Computed values

chromium titanium oxide Cr2TiO4 (Fd-3m); r2SCAN+U; maximum magnetic moment on an individual atom 2.64 Bohr magnetons; spontaneous magnetization 1.21 T; ferromagnetic stabilization energy relative to the lowest competing magnetic order 22 meV per magnetic atom
manganese tungsten bromide Mn3W2Br12 (C2/m); r2SCAN+U+rVV10; maximum magnetic moment on an individual atom 4.58 Bohr magnetons; spontaneous magnetization 0.49 T
protactinium osmium silicide PaOs2Si2 (I4/mmm); r2SCAN meta-GGA (remark: the magnetic order is undecided); maximum magnetic moment on an individual atom 0.18 Bohr magnetons; spontaneous magnetization 0.03 T; unsigned degree of spin polarisation at EF 19 %; ferromagnetic stabilization energy relative to the lowest competing magnetic order 1 meV per magnetic atom
zircon-type PuSiO4; r2SCAN meta-GGA; maximum magnetic moment on an individual atom 3.61 Bohr magnetons
PdTiF6 (R-3); r2SCAN+rVV10; maximum magnetic moment on an individual atom 1.44 Bohr magnetons; spontaneous magnetization 0.00 T; ferromagnetic stabilization energy relative to the lowest competing magnetic order -9 meV per magnetic atom
FeRbSiO4 (Pna2_1); r2SCAN+U; maximum magnetic moment on an individual atom 3.79 Bohr magnetons; spontaneous magnetization 0.00 T; ferromagnetic stabilization energy relative to the lowest competing magnetic order -10.9 meV per magnetic atom
strontium manganese arsenide SrMnAs2 (P2_1/m); r2SCAN meta-GGA; maximum magnetic moment on an individual atom 3.91 Bohr magnetons; spontaneous magnetization 0.00 T; unsigned degree of spin polarisation at EF 0.0 %; ferromagnetic stabilization energy relative to the lowest competing magnetic order -477 meV per magnetic atom
VCrGaLiO7 (P1); r2SCAN+U (remark: the magnetic order is undecided); maximum magnetic moment on an individual atom 0.83 Bohr magnetons; spontaneous magnetization 0.09 T; ferromagnetic stabilization energy relative to the lowest competing magnetic order -0.2 meV per magnetic atom
Eu3SiO5 (I4/mcm); r2SCAN meta-GGA; maximum magnetic moment on an individual atom 6.84 Bohr magnetons; spontaneous magnetization 1.97 T; ferromagnetic stabilization energy relative to the lowest competing magnetic order 8 meV per magnetic atom [expt.: Eu3SiO5 (P4/ncc): saturation moment per atom = 2.23 μB (0 K)]
radium osmium oxide RaOs2O6 (P-31m); r2SCAN meta-GGA (remark: the magnetic order is undecided); maximum magnetic moment on an individual atom 1.16 Bohr magnetons; spontaneous magnetization 0.00 T
aluminum chromium oxide Al3CrO6 (R-3); r2SCAN+U; maximum magnetic moment on an individual atom 2.41 Bohr magnetons; spontaneous magnetization 0.00 T; ferromagnetic stabilization energy relative to the lowest competing magnetic order -1 meV per magnetic atom
GdPtCu3Be (R3m); r2SCAN meta-GGA; maximum magnetic moment on an individual atom 7.05 Bohr magnetons; spontaneous magnetization 0.00 T; unsigned degree of spin polarisation at EF 0.0 %; ferromagnetic stabilization energy relative to the lowest competing magnetic order -4 meV per magnetic atom
Sr2CuWO6 (strontium copper tungstate) (I4/m); r2SCAN+U; maximum magnetic moment on an individual atom 0.68 Bohr magnetons; spontaneous magnetization 0.00 T; ferromagnetic stabilization energy relative to the lowest competing magnetic order -26 meV per magnetic atom [expt.: ordered moment = 0.57 μB (for Cu, 3 K, high-flux neutron powder diffraction)]
B2 IrY (Pm-3m); r2SCAN meta-GGA; maximum magnetic moment on an individual atom 0.22 Bohr magnetons; spontaneous magnetization 0.00 T; unsigned degree of spin polarisation at EF 0.0 %; ferromagnetic stabilization energy relative to the lowest competing magnetic order -3 meV per magnetic atom
potassium cobalt selenide K2CoSe2 (Ibam); r2SCAN+rVV10; maximum magnetic moment on an individual atom 2.28 Bohr magnetons; spontaneous magnetization 0.00 T; ferromagnetic stabilization energy relative to the lowest competing magnetic order -108 meV per magnetic atom
manganese titanium oxide Mn3TiO6 (P1); r2SCAN+U; maximum magnetic moment on an individual atom 3.92 Bohr magnetons; spontaneous magnetization 0.00 T; ferromagnetic stabilization energy relative to the lowest competing magnetic order -29 meV per magnetic atom
Mn2TiBr6 (P-31m); r2SCAN+U+rVV10; maximum magnetic moment on an individual atom 4.55 Bohr magnetons; spontaneous magnetization 0.00 T; ferromagnetic stabilization energy relative to the lowest competing magnetic order -11 meV per magnetic atom
strontium technetium oxide Sr2TcO4 (I4/mmm); r2SCAN meta-GGA; maximum magnetic moment on an individual atom 1.47 Bohr magnetons; spontaneous magnetization 0.00 T; ferromagnetic stabilization energy relative to the lowest competing magnetic order -320 meV per magnetic atom
rubidium potassium iron fluoride Rb2KFeF6 (C2/m); HSE06 hybrid DFT; maximum magnetic moment on an individual atom 4.13 Bohr magnetons; spontaneous magnetization 0.33 T; ferromagnetic stabilization energy relative to the lowest competing magnetic order 0.0 meV per magnetic atom
barium samarium iridium oxide Ba2SmIrO6 (Fm-3m); DFT (PBE) (remark: 4f moments left out); maximum magnetic moment on an individual atom 0.83 Bohr magnetons; spontaneous magnetization 0.15 T; unsigned degree of spin polarisation at EF 100 %; ferromagnetic stabilization energy relative to the lowest competing magnetic order 27 meV per magnetic atom
Sr2FeSbO6 (P21/m); r2SCAN+U; maximum magnetic moment on an individual atom 3.96 Bohr magnetons; spontaneous magnetization 0.00 T; ferromagnetic stabilization energy relative to the lowest competing magnetic order -120 meV per magnetic atom
Cu2CoI4 (I-42m); r2SCAN+U+rVV10; maximum magnetic moment on an individual atom 2.54 Bohr magnetons; spontaneous magnetization 0.00 T; ferromagnetic stabilization energy relative to the lowest competing magnetic order -4 meV per magnetic atom
barium calcium gadolinium telluride Ba2Ca3Gd2Te8 (P2); r2SCAN+rVV10; maximum magnetic moment on an individual atom 7.04 Bohr magnetons; spontaneous magnetization 0.00 T; ferromagnetic stabilization energy relative to the lowest competing magnetic order -5 meV per magnetic atom
Fe3Mn3BP2 (P-62m); DFT (PBE); maximum magnetic moment on an individual atom 2.53 Bohr magnetons; spontaneous magnetization 1.46 T; unsigned degree of spin polarisation at EF 61 %; ferromagnetic stabilization energy relative to the lowest competing magnetic order 53 meV per magnetic atom